Compound, Space group, Case, Functional, Remark, Result, experiment
orthorhombic ordered CdS₀.₅Se₀.₅, Pmmn, "S_Se×, 32-atom cell, chemical potentials of the pure elements", r2SCAN, -, ΔE_f -0.16 eV, -
rhombohedral Au₆SrSi (101̄0), R3̄m, t_film = 5.8 Å, vdW-DF2, doubtful, electronic density of states near the Fermi level (within about 0.2 eV) 0.366 states/eV per atom, -
orthorhombic strontium molybdate(VI) (SrMoO₄), Cmcm, -, r2SCAN, -, V/N 16.6 Å³ per atom, SrMoO4 (I41/a): volume = 14.59 Å³/atom (diffraction)
ScFe4Ga, F-43m, "Mn substituting for Fe, 1 in 16", SevenNet-0 (machine-learned potential), -, substitution energy 0.21 eV, -
BaSrTe2, R3m, "neutral Sr vacancy, 28-atom cell, from the pure elements", PBEsol, doubtful, ΔE_f 5.93 eV, -
trigonal BiIn₂NiPd, P3m1, "v_Bi×, 30-atom supercell", r2SCAN, -, electronic density of states near the Fermi level (within about 0.4 eV) 0.462 states/eV per atom, -
Mn3Co2Pt3Ni4, P4mm, "Ag substituting for Ni (next to 4 Mn, 4 Ni and 4 Pt), 25% Ag", vdW-DF, -, electronic density of states near the Fermi level (within about 0.4 eV) 1.027 states/eV per atom; spin polarization ratio near the Fermi energy -19.23 %; total spin moment m_s of the cell 16.19 μ_B; largest atomic spin magnetic moment 3.754 μ_B, -
tetragonal Pd₂Ti (001), I4/mmm, t_film = 4.3 Å, BEEF-vdW, -, electronic density of states near the Fermi level (within about 0.2 eV) 1.023 states/eV per atom, -
tetragonal CuBS₂, I4̄2d, "Rh_Cu, 1 out of 8", HSE06, doubtful, calculated widest band gap in the vicinity of the Fermi level 1.158 eV, "CuBS2 (I-42d): optical gap = 3.61 eV (at an unstated temperature, by diffuse reflectance, on a powder)"
orthorhombic ordered MgS₀.₂₅Te₀.₇₅, Pmn2₁, "Br_S, 1 out of 4", r2SCAN, -, substitution energy 2.49 eV, -
hexagonal In₃Ti₄ (101̄1), P6₃/m, t_film = 7.8 Å, LDA, doubtful: it includes the strain energy of another functional's geometry, E_surf 1.68 J/m², -
monoclinic Ga₄Au₂Sr₃ (110), C2/m, t_film = 8.3 Å, PBEsol, -, electronic density of states near the Fermi level (within about 0.2 eV) 0.668 states/eV per atom, -
Al₂Ni₂Co, -, "slab model of the (101̄1) surface, slab thickness of about 9 Å, surface indexed in the ordered cell", HSE06, -, calculated band gap E_g 0.00 eV, -
hexagonal ZrPo, P6₃/mmc, -, r2SCAN, -, V/N 26.1 Å³ per atom, volume = 24.30 Å³/atom (diffraction)
InAg₅Au₆, -, "slab model of the (001) surface, ~12 Å slab cut parallel to {110} of the tetragonal parent structure, with Hg occupying the outermost Au sites", r2SCAN, doubtful, work function Φ 4.39 eV, -
rhombohedral BiYbBa₂O₆, R3̄, "v_Ba×, 30-atom cell, chemical potentials of the pure elements", MACE-MPA-0 (machine-learned potential), -, ΔE_f 8.76 eV, -
Ba4ZrTaRu2O12, R-3m, -, MACE-MPA-0 (machine-learned potential), -, elastic constant C44 17.63 GPa; highest Gamma-point phonon wavenumber of the calculated cell 742.3 1/cm; isotropic Poisson ratio (VRH) 0.361; aggregate compressional wave velocity V_P 4.895 km/s; aggregate shear-wave velocity V_S 2.283 km/s; Debye temperature from elastic constants 311.4 K, -
tetragonal MoZr₅ (101), P4/mmm, t_film = 6.4 Å, PBEsol, -, E_surf 1.94 J/m², -
rhombohedral Al₄CdAs₄Se, R3m, -, MACE-MPA-0 (machine-learned potential), -, V/N 24.4 Å³ per atom, -
monoclinic Ag₃BaSb₂ (110), C2/m, t_film = 4.4 Å, HSE06, doubtful: it includes the strain energy of another functional's geometry, E_surf 0.53 J/m², -
monoclinic Cd₃LiKO₄, Cm, -, SevenNet-0 (machine-learned potential), -, formation enthalpy -1.25 eV/atom, -
tetragonal Pt₆RhRu, P4/mmm, "v_Rh×, 32-atom supercell", r2SCAN, -, average outward movement of the atoms coordinating the defect site -0.036 angstrom; maximum host-atom displacement Δr_max 0.053 angstrom, -
trigonal SnIn₂Rh₂ (101̄0), P3̄m1, t_film = 7.7 Å, r2SCAN, -, work function Φ 4.49 eV, -
titanium trisulphide (TiS₃), -, "Ti_S× (3-fold site) in a sheet, 32-atom supercell", HSE12s, -, electron affinity 4.65 eV, -